When anti-rutile Ti2N is calculated with DFT (LDA), the density of states within about 0.2 eV of the Fermi level is 0.463 states/eV per atom.
In experiments on unstrained NiSi2 (Fm-3m), the plasma energy is 4.6 eV (Drude fit to optical constants). In experiments on unstrained NiSi2 (Fm-3m), the plasma energy is 4.6 eV. When cubic NiSi2 (No. 225) (-2.25% strain along the [001] axis, no transverse cell relaxation) is calculated with DFT (PBEsol), the density of states within about 0.2 eV of the Fermi level is 0.292 states/eV per atom, the mean Fermi velocity is 6.381 10⁵ m/s, the Drude plasma energy (mean over directions) is 5.417 eV, the Drude plasma energy (in the basal plane) is 5.516 eV, the Drude plasma energy (along c) is 5.212 eV and the resistivity times mean free path, ρλ (mean over directions) is 13.32 10⁻¹⁶ Ω m².